DFT results

LaScSe₃ (space group P3m1)
functional: PBEsol
volume: 25 Å^3/atom

orthorhombic tridymite (SiO2) (space group C2221), -2% biaxial strain in the (001) plane
functional: non-SCC DFTB (tight binding)
volume: 13 Å^3/atom
experimental value: unstrained SiO2 (C2221): volume = 15.08 Å³/atom (diffraction)

W3MoC4 (space group Amm2), +2.25% uniaxial strain along [100]
functional: PBE
volume: 11 Å^3/atom

Zr₂GeSiO₈ (space group I4̄)
functional: rigid-ion Morse (force field)
volume: 10 Å^3/atom